Computed values

Within hybrid DFT (HSE06), Mg3BN3 in P4/mmm is found to have a calculated minimum direct band gap of 1.500 eV. Within PBEsol0, BaGa2S2Se2 in Cccm is found to have a calculated minimum direct band gap of 3.973 eV. Within HSE06+D3, triclinic HHgCl3 in No. 2 (under an applied pressure of 1.5 GPa) is found to have a calculated minimum direct band gap of 4.417 eV. monoclinic Nb2Cu4TlKS8 in No. 6 (biaxial ε∥ = +1%, (100) plane) was studied in hybrid DFT (HSE06), where its calculated minimum direct band gap equals 2.500 eV. chalcopyrite MgGeP2 was studied in hybrid DFT (HSE06), where its calculated minimum direct band gap equals 2.108 eV. As measured, MgGeP2 (sphalerite, F-43m) has a band gap of 2.0 eV. monoclinic NaSe in No. 12 was studied in DFT (LDA), where its calculated minimum direct band gap equals 0.614 eV. Within hybrid DFT (HSE06), tetragonal CuBS2 in No. 122 (biaxial ε∥ = +2%, (110) plane) is found to have a calculated minimum direct band gap of 2.902 eV. Measurements on unstrained CuBS2 (I-42d) find a band gap of 3.61 eV (powder, UV-Vis diffuse reflectance). Within evGW@r2SCAN, monoclinic Ga2In3P2Sb3 in No. 5 ((010)-plane biaxial strain: +1.6%, cell clamped out of plane) is found to have a calculated minimum direct band gap of 0.647 eV. Within PBE0, rhombohedral Ga4HgSb4S in No. 160 is found to have a calculated minimum direct band gap of 1.078 eV. orthorhombic Al2Te3 in No. 44 was studied in DFT (r2SCAN), where its calculated minimum direct band gap equals 1.410 eV. As measured, Al2Te3 (wurtzite, P63mc) has an optical gap of 2.2 eV (300 K). Within hybrid DFT (HSE06), rhombohedral LaNaTe2 in No. 166 is found to have a calculated minimum direct band gap of 2.862 eV and a hole effective mass (harmonic mean over directions) of 0.790 m₀. Within hybrid DFT (HSE06), BiTeF in P63mc (+2% biaxial strain in the (0001) plane, other dimensions held) is found to have a calculated minimum direct band gap of 2.005 eV, an E_strained − E_unstrained of 6.528 meV/atom and an average in-plane normal stress (+ tensile, − compressive) of 1.744 GPa. Within hybrid DFT (HSE06), rhombohedral MoCl6 in No. 148 (under an applied pressure of 8 GPa) is found to have a calculated minimum direct band gap of 1.302 eV. Within HISS, rhombohedral GaIn3ScN5 in No. 160 is found to have a calculated minimum direct band gap of 2.176 eV, a hole effective mass (harmonic mean over directions) of 0.646 m₀, a G_Hill of 66.38 GPa, a VRH-averaged elastic modulus E of 175.7 GPa, an elastic stiffness coefficient c11 of 277.8 GPa and an elastic stiffness coefficient c12 of 118.4 GPa. Within GW (G0W0@PBEsol), AlTe in R-3m is found to have a calculated minimum direct band gap of 2.428 eV. Fr3CsBr4Cl4 in Amm2 was studied in r2SCAN+SOC, where its calculated minimum direct band gap equals 2.828 eV.